Hf2TiTe6 (space group No. 164), under biaxial strain of -1% in the (0001) plane / r2SCAN+D3(BJ) / theoretical band gap: 0.00 eV
HfZr3S8 (space group No. 6) / HSE06+D3(BJ) / theoretical band gap: 1.34 eV
BaCaAlAu2 (space group I-4m2) / MS2 / theoretical band gap: 0.00 eV
AgMgAsS4 (space group No. 82) / HSE06 / theoretical band gap: 2.75 eV
CuAlSn2O6 (space group No. 146), at a pressure of 16 GPa / OFR2 / theoretical band gap: 0.00 eV
Al5AsSb4 (space group No. 160), under biaxial strain of -2.4% in the (0001) plane / HSE06 / theoretical band gap: 1.19 eV
Ga3BP4 (space group No. 160) / r²SCAN / theoretical band gap: 1.01 eV
HfPtS4 (space group P-3m1) / SCAN / theoretical band gap: 0.99 eV
Cr2MoVN4 (space group P3m1) / HSEsol+SOC / theoretical band gap: 0.00 eV
TaNbMo2P4 (space group No. 25) / HSE06 / theoretical band gap: 0.00 eV
AlBP2 (space group No. 160), shear strain of +2.4% between the [1-100] and [0001] directions / B3LYP / theoretical band gap: 1.80 eV
BaGeF4 (space group Amm2) / r²SCAN / theoretical band gap: 4.15 eV
BeO (space group No. 176), at a pressure of 4.5 GPa / DD-r2SCANH / theoretical band gap: 10.40 eV; vs lab value: BeO (wurtzite, P63mc) at ambient pressure: band gap 10.6 eV
HfAg (space group No. 11) / HSE12s / theoretical band gap: 0.00 eV
AlB2N3 (space group No. 36), at a pressure of 4 GPa / HSE06 / theoretical band gap: 5.76 eV
Cs5AuO2Te (space group P4/mmm) / LDA / theoretical band gap: 1.07 eV
TaRhPt2 (space group No. 123) / LDA / theoretical band gap: 0.00 eV
AlB4N5 (space group No. 119), under biaxial strain of -0.75% in the (001) plane / LDA / theoretical band gap: 3.11 eV
TaFeNiAl (space group No. 216) / PBEsol / theoretical band gap: 0.00 eV
ZrTiSe4 (space group No. 10), uniaxial strain ε = -3% along [010] / HSE06+D3(BJ) / theoretical band gap: 0.00 eV
CsNa2BiBr6 (space group No. 146) / r²SCAN / theoretical band gap: 3.94 eV
1T-VSe2 (space group No. 164), uniaxial strain ε = +1% along [0001] / PBEsol+DMFT / theoretical band gap: 0.00 eV
NiZnSi (space group No. 47) / HSE06 / theoretical band gap: 0.00 eV
Sr3GaPO3 (space group No. 194) / r2SCAN+D4 / theoretical band gap: 1.15 eV